Simulation summary

compound; symmetry; case; experiment; theory; remark; result
zinc blende Al0.75Sc0.25N with Zn on 18.8% of the cation sites and compensating vacancies on 6.25% of the N sites; -; stress-free, one quasi-random Al27Sc12Zn9N45 cell; -; r2SCAN meta-GGA; not checked against measurements; a-axis lattice parameter 4.546 Å
h-BN-like bulk GaN (layers kept flat) with 6.25% of the cations replaced by Be and 2.08% of the N atoms removed for charge compensation; -; unstressed, disorder represented by a single Ga₄₅Be₃N₄₇ quasirandom cell; -; r2SCAN meta-GGA; not checked against measurements; "a-axis lattice parameter 3.287 Å; c lattice parameter 4.713 Å"
B2 RuGa; Pm-3m; -; a = 3.01 Å (diffraction); r2SCAN meta-GGA; -; a-axis length 2.998 Å
Rh; Fm3̄m, no. 225; at a constant hydrostatic pressure of 8 GPa; Rh (fcc, Fm-3m) at ambient pressure: a = 3.797 Å (293 K); RPBE; -; a-axis length 3.814 Å
Mg/Ta co-substituted AlN in the layered hexagonal phase, kept flat, with cation-site fractions of 33.3% and 16.7%, respectively; -; unstressed, disorder represented by a single Al₂₄Mg₁₆Ta₈N₄₈ quasirandom cell; -; DFT (PBEsol); not checked against measurements; "a-axis lattice parameter 3.458 Å; c lattice parameter 4.237 Å"
Pca2₁ ZrO₂ with 6.25% La on cation sites and 3.12% F on anion sites; -; unstressed, disorder represented by a single Zr₃₀La₂O₆₂F₂ quasirandom cell; -; DFT-LDA; not checked against measurements; "a-axis lattice parameter 5.245 Å; unit-cell parameter b 5.059 Å; c lattice parameter 5.079 Å"
wurtzite Al₀.₆₇Sc₀.₃₃N with 4.17% Zn and 4.17% Hf on the cation sublattice; -; unstressed, disorder represented by a single Al₂₈Sc₁₆Hf₂Zn₂N₄₈ quasirandom cell; -; r2SCAN meta-GGA; not checked against measurements; "a-axis lattice parameter 3.294 Å; c lattice parameter 5.024 Å"
polar orthorhombic (Pca2_1) HfO₂, Ca on 3.12% of cation sites, compensating O vacancies on 1.56% of O sites, uncompensated O vacancies on 1.56% of O sites; -; unstressed, disorder represented by a single Hf₃₁CaO₆₂ quasirandom cell; -; DFT (PBEsol); not checked against measurements; "a-axis lattice parameter 5.228 Å; unit-cell parameter b 5.016 Å; c lattice parameter 5.055 Å"
Mg₃Ru₂; P4₁32, no. 213; -; a = 6.929 Å (diffraction); r2SCAN meta-GGA; -; a-axis length 6.911 Å
GaN:Sc (41.7 cat%), layered hexagonal structure with the layers fixed flat; -; unstressed, disorder represented by a single Ga₂₈Sc₂₀N₄₈ quasirandom cell; -; DFT (PBEsol); -; "a-axis lattice parameter 3.488 Å; c lattice parameter 4.505 Å"
NaCl-type MgO with 4 Be substituted for Mg per 16 formula units; -; one quasi-random cell, (001) film clamped to the lattice of TiN, space group P1, pseudocubic axes a ≤ b; -; r2SCAN+rVV10; not checked against measurements; "cell length a 4.210 Å; b lattice parameter 4.219 Å; unit cell parameter c 4.131 Å; V_cell/Z 18.33 Å^3; largest deviation of α, β or γ from 90° 1.5 degrees"
anatase TiO₂:In,W (2 In and 1 W at Ti sites, 8-formula-unit cell); -; lowest-energy config. found, stress σ = 0, s.g. P1, ideal anatase axes a ≤ b; -; DFT (PBEsol); not checked against measurements; "cell length a 3.835 Å; b lattice parameter 3.852 Å; unit cell parameter c 10.004 Å; V_cell/Z 36.94 Å^3; largest deviation of α, β or γ from 90° 0.6 degrees"
polar orthorhombic (Pca21) ZrO₂ with Y on 12.5% of the cation sites and Mo on 6.25% of the cation sites; -; unstressed, disorder represented by a single Zr₂₆Y₄Mo₂O₆₄ quasirandom cell; -; DFT-LDA; not checked against measurements; "a-axis lattice parameter 5.240 Å; unit-cell parameter b 5.044 Å; c lattice parameter 5.056 Å"
polar orthorhombic (Pca21) Hf0.5Zr0.5O2 with Y on 6.25% of the cation sites and compensating vacancies on 1.56% of the O sites; -; (001) film at -1% biaxial strain, one quasi-random Hf15Zr15Y2O63 cell; -; r2SCAN+rVV10; not checked against measurements; "a-axis lattice parameter 5.210 Å; unit-cell parameter b 5.004 Å; c lattice parameter 5.126 Å"
Lu-substituted Al₀.₇₅Sc₀.₂₅N in the rocksalt structure (Lu cation-site fraction 8.33%); -; unstressed, disorder represented by a single Al₃₂Sc₁₂Lu₄N₄₈ quasirandom cell; -; DFT-LDA; not checked against measurements; a-axis lattice parameter 4.203 Å
L12 LaSn3; Pm-3m; -; a = 4.768 Å (powder, 293 K, X-ray diffraction); DFT (PBEsol); the lattice has imaginary phonons at 295 K in one or more functionals; a-axis length 4.7338 Å
orthorhombic Pca2_1 HfO₂ doped with Sn on 6.25% of the cation sites, with uncompensated vacancies on 1.56% of the O sites; -; unstressed, disorder represented by a single Hf₃₀Sn₂O₆₃ quasirandom cell; -; r2SCAN meta-GGA; not checked against measurements; "a-axis lattice parameter 5.261 Å; unit-cell parameter b 5.022 Å; c lattice parameter 5.070 Å"
rutile TiO2 with 1 Zr for Ti in 8 formula units; -; (110) film clamped to the lattice of RuO2, space group P1, the ideal rutile cell's axes a ≤ b; -; DFT (PBEsol); "not checked against measurements; functionals give different space groups; for one orientation of the dopants"; "cell length a 4.529 Å; b lattice parameter 4.529 Å; unit cell parameter c 3.094 Å; V_cell/Z 31.73 Å^3; largest deviation of α, β or γ from 90° 0.8 degrees"
Zr-doped wurtzite Zn₀.₆₇Mg₀.₃₃O with Zr on 2.08% of cation sites and charge-compensating vacancies on 2.08% of cation sites; -; unstressed, disorder represented by a single Zn₃₀Mg₁₆ZrO₄₈ quasirandom cell; -; r2SCAN+rVV10; not checked against measurements; "a-axis lattice parameter 3.267 Å; c lattice parameter 5.078 Å"
perovskite CaTiO3 with 4 Zr for Ti in 8 formula units; -; one quasi-random cell, stress-free, space group P1, pseudocubic axes a ≤ b ≤ c; -; DFT (PBEsol); not checked against measurements; "cell length a 3.903 Å; b lattice parameter 3.904 Å; unit cell parameter c 3.918 Å; V_cell/Z 59.66 Å^3; average bond angle at anions shared by neighboring octahedra 148.4 degrees; largest deviation of α, β or γ from 90° 1.7 degrees"
wurtzite AlN co-doped with 2.08% C and 2.08% O on the anion sublattice; -; no external stress, supercell composition Al₄₈CN₄₆O; -; r2SCAN+rVV10; not checked against measurements; "a-axis lattice parameter 3.109 Å; c lattice parameter 4.976 Å"
wurtzite AlN with 8.33% Zn and 8.33% Ge on the cation sublattice; -; unstressed, disorder represented by a single Al₄₀Zn₄Ge₄N₄₈ quasirandom cell; -; DFT (PBEsol); not checked against measurements; "a-axis lattice parameter 3.125 Å; c lattice parameter 5.025 Å"
Gd–Ce co-doped polar o-phase HfO₂ (Pca2_1) with Gd on 6.25% and Ce on 3.12% of cation sites, compensated by vacancies on 1.56% of O sites; -; unstressed, disorder represented by a single Hf₂₉Gd₂CeO₆₃ quasirandom cell; -; HSE06 hybrid DFT; not checked against measurements; "a-axis lattice parameter 5.270 Å; unit-cell parameter b 5.068 Å; c lattice parameter 5.107 Å"
Zn/Ti co-substituted GaN in the layered hexagonal phase, kept flat, with cation-site fractions of 8.33% and 8.33%, respectively; -; unstressed, disorder represented by a single Ga₄₀Zn₄Ti₄N₄₈ quasirandom cell; -; r2SCAN meta-GGA; not checked against measurements; "a-axis lattice parameter 3.321 Å; c lattice parameter 4.706 Å"